Computed values

## ZnHgS2 (P3m1)
Stillinger-Weber (force field) results
shear modulus (VRH average): 28.10 GPa
E_Hill: 76.08 GPa
C11: 130.3 GPa
C12: 67.38 GPa
C13: 63.94 GPa
C33: 130.2 GPa

## simple cubic Sb, initial space group P21/m
PET-MAD-S 1.6 (machine-learned potential) results
shear modulus (VRH average): 25.77 GPa
E_Hill: 66.46 GPa
C11: 127.5 GPa
C12: 15.27 GPa
C44: 14.43 GPa
energy relative to the Pm-3m phase: -0.66 meV per atom
expt.: Sb (R-3m): shear modulus 19 GPa, Young's modulus 78 GPa (293 K)

## Ga3InSb3As (Amm2)
MACE-MPA-0 (machine-learned potential) results
shear modulus (VRH average): 21.95 GPa
E_Hill: 56.87 GPa
Poisson's ratio (Voigt–Reuss–Hill average): 0.296
empirically estimated Vickers hardness: 3.314 GPa
aggregate compressional wave velocity V_P: 3.786 km s⁻¹
polycrystalline shear wave velocity: 2.039 km s⁻¹

## Bi2Mg2Sr (P-3m1)
PBEsol results
shear modulus (VRH average): 23.55 GPa
E_Hill: 58.12 GPa
C11: 69.92 GPa
C12: 23.24 GPa
C13: 20.44 GPa

## InBiN2 (R-3m)
PET-OMat-S (machine-learned potential) results
shear modulus (VRH average): 58.31 GPa
E_Hill: 155.1 GPa
C11: 228.6 GPa
C12: 104.9 GPa
C13: 115.2 GPa
C33: 246.9 GPa

## Hg4SeTe3 (P3m1)
PBEsol results
shear modulus (VRH average): 13.34 GPa
E_Hill: 36.29 GPa
C11: 61.79 GPa
C12: 37.52 GPa
C13: 29.14 GPa
C33: 73.90 GPa

## ZnCaO2 (R3m)
MACE-MPA-0 (machine-learned potential) results
shear modulus (VRH average): 21.04 GPa
E_Hill: 58.49 GPa
C11: 130.3 GPa
C12: 73.40 GPa
C13: 58.51 GPa
C33: 153.5 GPa

## rocksalt LiH
PET-MAD-S 1.6 (machine-learned potential) results
shear modulus (VRH average): 42.05 GPa
E_Hill: 91.40 GPa
C11: 76.86 GPa
C12: 16.89 GPa
C44: 52.73 GPa
Poisson's ratio (Voigt–Reuss–Hill average): 0.087
expt.: shear modulus 35.9 GPa (polycrystal, 298 K, 6Li isotope, ultrasound), Young's modulus 77.6 GPa (powder, ultrasonic pulse-echo), C11 63.6 GPa (single crystal, ultrasonic sound velocity), C12 14.93 GPa (B1, single crystal, 298 K), C44 46.04 GPa (single crystal, 298 K, natural Li isotopes, adiabatic), Poisson's ratio 0.106 (isotropic average of measured elastic constants)

## Al2PAs (P-4m2)
LDA results
shear modulus (VRH average): 46.02 GPa
E_Hill: 116.2 GPa
C11: 151.9 GPa
C12: 32.11 GPa
C13: 60.36 GPa

## GaBP2 (R3m)
PET-OMat-S (machine-learned potential) results
shear modulus (VRH average): 72.45 GPa
E_Hill: 176.5 GPa
C11: 190.6 GPa
C12: 47.04 GPa
C13: 52.95 GPa
C33: 263.5 GPa

## SnSi5 (P3m1)
r2SCAN results
shear modulus (VRH average): 56.96 GPa
E_Hill: 138.9 GPa
C11: 163.9 GPa
C12: 44.05 GPa
C13: 36.86 GPa

## Zr2TaC2N (P3m1)
PET-OMAD-S (machine-learned potential) results
shear modulus (VRH average): 151.3 GPa
E_Hill: 376.1 GPa
C11: 440.1 GPa
C12: 131.8 GPa
C13: 163.1 GPa
C33: 396.0 GPa

## PbFe2SnO6 (P4/mmm)
PET-OMat-S (machine-learned potential) results
shear modulus (VRH average): 55.58 GPa
E_Hill: 147.4 GPa
C11: 177.9 GPa
C12: 123.4 GPa
C13: 114.0 GPa
C33: 218.2 GPa

## dhcp Al
MEAM (force field) results
shear modulus (VRH average): 30.98 GPa
E_Hill: 82.19 GPa
energy relative to the face-centred cubic (fcc) structure: 15.59 meV per atom
Poisson's ratio (Voigt–Reuss–Hill average): 0.326
aggregate compressional wave velocity V_P: 6.674 km s⁻¹
polycrystalline shear wave velocity: 3.388 km s⁻¹
expt.: Al (Fm-3m): Young's modulus 70.6 GPa (99.5% purity), Poisson's ratio 0.34 (pure, soft), longitudinal speed of sound 6.42 km/s (298 K), transverse speed of sound 3.08 km/s (293 K, isotropic solid); Al (fcc, Fm-3m): shear modulus 26.1 GPa (polycrystal)

## Bi4AsO4I (C2/m)
PBEsol results
shear modulus (VRH average): 37.43 GPa
E_Hill: 93.74 GPa
Poisson's ratio (Voigt–Reuss–Hill average): 0.252
aggregate compressional wave velocity V_P: 3.473 km s⁻¹
polycrystalline shear wave velocity: 1.999 km s⁻¹
θ_D^el: 245.4 K

## TiHfS4 (P21/m)
MACE-MPA-0 (machine-learned potential) results
shear modulus (VRH average): 31.46 GPa
E_Hill: 82.48 GPa
Poisson's ratio (Voigt–Reuss–Hill average): 0.311
aggregate compressional wave velocity V_P: 4.725 km s⁻¹
polycrystalline shear wave velocity: 2.477 km s⁻¹
θ_D^el: 308.4 K

## Ga6P2AsSb3 (Pmm2), constrained to the In6P2AsSb3 lattice
PBEsol results
shear modulus (VRH average): 25.44 GPa
E_Hill: 52.68 GPa
Poisson's ratio (Voigt–Reuss–Hill average): 0.035
aggregate compressional wave velocity V_P: 3.542 km s⁻¹
polycrystalline shear wave velocity: 2.459 km s⁻¹
θ_D^el: 255.4 K

## Sn3Ge6Si (R3m)
GFN1-xTB (tight binding) results
shear modulus (VRH average): 24.26 GPa
E_Hill: 64.81 GPa
C11: 96.90 GPa
C12: 51.81 GPa
C13: 45.27 GPa
C33: 113.7 GPa

## YGdCuO4 (Cmcm)
MACE-MPA-0 (machine-learned potential) results
shear modulus (VRH average): 60.02 GPa
E_Hill: 159.0 GPa

## Hf2AlC3 (P-3m1)
SevenNet-l3i5 (machine-learned potential) results
shear modulus (VRH average): 118.0 GPa
E_Hill: 293.8 GPa
C11: 405.8 GPa
C12: 109.8 GPa
C13: 86.59 GPa
C33: 357.4 GPa

## B2 MoW
EAM (force field) results
shear modulus (VRH average): 137.4 GPa
E_Hill: 356.9 GPa
C11: 488.1 GPa
C12: 199.1 GPa
C44: 132.9 GPa
Poisson's ratio (Voigt–Reuss–Hill average): 0.299

## AlIn2P2As (I-4m2), constrained to the In2GaP2As lattice
PBEsol results
shear modulus (VRH average): 33.38 GPa
E_Hill: 86.31 GPa
C11: 123.1 GPa
C12: 32.65 GPa
C13: 54.32 GPa

## Ga3PAs2 (I-4m2)
PBE results
shear modulus (VRH average): 43.89 GPa
E_Hill: 107.7 GPa
C11: 131.2 GPa
C12: 20.45 GPa
C13: 44.85 GPa

## GaB3As2Sb2 (P3m1)
SevenNet-0 (machine-learned potential) results
shear modulus (VRH average): 34.72 GPa
E_Hill: 92.78 GPa
C11: 150.7 GPa
C12: 74.43 GPa
C13: 56.75 GPa
C33: 171.5 GPa

## NbTaP2 (Imm2)
PBEsol results
shear modulus (VRH average): 119.5 GPa
E_Hill: 301.8 GPa
Poisson's ratio (Voigt–Reuss–Hill average): 0.262
aggregate compressional wave velocity V_P: 6.424 km s⁻¹
polycrystalline shear wave velocity: 3.646 km s⁻¹
θ_D^el: 484.0 K

## Zr3HfSSe7 (P3m1)
PET-OMat-S+D3(BJ) (machine-learned potential) results
shear modulus (VRH average): 28.33 GPa
E_Hill: 68.95 GPa
C11: 116.1 GPa
C12: 25.79 GPa
C13: 13.66 GPa
C33: 54.65 GPa

## GaInAl2S6 (P-6m2)
MACE-MPA-0 (machine-learned potential) results
shear modulus (VRH average): 18.60 GPa
E_Hill: 51.79 GPa
C11: 116.4 GPa
C12: 106.9 GPa
C13: 36.82 GPa
C33: 134.6 GPa

## SnZnO3 (C2/m)
MACE-MPA-0 (machine-learned potential) results
shear modulus (VRH average): 46.15 GPa
E_Hill: 122.8 GPa

## MgZnAl4Te8 (F-43m)
MACE-MPA-0 (machine-learned potential) results
shear modulus (VRH average): 17.36 GPa
E_Hill: 46.45 GPa
C11: 59.26 GPa
C12: 41.96 GPa
C44: 27.60 GPa
Poisson's ratio (Voigt–Reuss–Hill average): 0.338

## Al2GaScO6 (R3)
MACE-MPA-0 (machine-learned potential) results
shear modulus (VRH average): 98.56 GPa
E_Hill: 254.0 GPa
C11: 364.7 GPa
C12: 156.6 GPa
C13: 112.6 GPa
C33: 319.9 GPa

## BaGeO3 (Amm2)
MACE-MPA-0 (machine-learned potential) results
shear modulus (VRH average): 34.23 GPa
E_Hill: 87.32 GPa
Poisson's ratio (Voigt–Reuss–Hill average): 0.276
aggregate compressional wave velocity V_P: 4.376 km s⁻¹
polycrystalline shear wave velocity: 2.435 km s⁻¹
θ_D^el: 328.5 K

## hcp Pd (P63/mmc)
PET-OMAD-S (machine-learned potential) results
shear modulus (VRH average): 34.23 GPa
E_Hill: 97.04 GPa
C11: 254.2 GPa
C12: 202.7 GPa
C13: 141.1 GPa
C33: 285.2 GPa
expt.: Pd (Fm-3m): shear modulus 48.3 GPa, Young's modulus 113 GPa (291 K)